{"formula": "RuNiCo₃", "sg": "I4mm, No. 107", "xc": "GGA-PBEsol", "remark": "doubtful: it includes the strain energy of another functional's geometry", "formation energy from the elements [eV atom⁻¹]": 0.23}
{"formula": "Ge₄SSe₂Te", "sg": "Pm, No. 6", "xc": "GLLB-SC", "directionally averaged hole effective mass (harmonic mean) [m0]": 0.359}
{"formula": "CrTiCN", "sg": "Pmmm, No. 47", "case": "+2.4% biaxial strain in (001), no Poisson relaxation", "xc": "GGA-PBE", "density of states N(E) averaged over approximately E_F ± 0.4 eV [states/eV per atom]": 0.216, "maximum spin magnetic moment on a single atom [Bohr magnetons]": 2.338, "energy difference ΔE with respect to the unstrained lattice [meV atom⁻¹]": 19.69, "average in-plane stress (σ_xx + σ_yy)/2 (tensile > 0) [GPa]": 13.32}
{"formula": "Ga₆PN₅", "sg": "P31m, No. 157", "case": "under biaxial strain of +1% in the (0001) plane", "xc": "GGA-PBEsol", "wavenumber of the lowest-lying optical phonon at the Brillouin zone centre (negative if imaginary) [1/cm]": 120.5}
{"formula": "germanium monosulfide", "case": "2D slab, at the lattice parameters of GeSe", "xc": "GGA-PBE", "wavenumber of the lowest-lying optical phonon at the Brillouin zone centre (negative if imaginary) [1/cm]": 79.41}
{"formula": "BaSrZrTiO₆", "sg": "P4₂/mmc, No. 131", "xc": "r²SCAN", "remark": "doubtful", "directionally averaged hole effective mass (harmonic mean) [m0]": 1.246}
{"formula": "CoNiAl₂", "sg": "Cmcm, No. 63", "xc": "GGA-PBEsol", "magnetic moment per atom [μB/atom]": 0.00}
{"formula": "ordered Ga₀.₃₇₅Al₀.₆₂₅N", "sg": "P3m1, No. 156", "case": "12% unlike-species pairs, P3m1 ordering", "xc": "GGA-PBE", "remark": "doubtful: it includes the strain energy of another functional's geometry", "configurational energy relative to the ordered P3m1 structure containing 25% unlike pairs [meV atom⁻¹]": 0.091}
{"formula": "ordered In₀.₄Ga₀.₆N", "sg": "R3m, No. 160", "case": "strained +4.5% in shear between [11̄00] and [112̄0]", "xc": "r²SCAN", "theoretical E_gap [eV]": 0.39, "observed": "In0.4Ga0.6N (alloy, P63mc): band gap 2.05 eV (film, optical transmission)"}
{"formula": "TiFe₂Rh₂Pt₃", "sg": "Ibam, No. 72", "xc": "GGA-PBE", "a [Å]": 5.444, "b-axis length [Å]": 10.83, "c-axis length [Å]": 7.834}
{"formula": "rocksalt yttrium arsenide", "xc": "GGA-PBE", "crystallographic density D_x [g cm⁻³]": 5.514, "average nearest-neighbor distance [Å]": 2.911, "a [Å]": 5.822, "average As-site bond length (6 nearest neighbors) [Å]": 2.911, "observed": "density 5.59 g/cm³ (298 K), a = 5.796 Å (NaCl structure)"}
{"formula": "BaPbZr2O6", "sg": "Amm2", "xc": "MACE-MPA-0 (machine-learned potential)", "formation energy from the elements [eV atom⁻¹]": -2.98}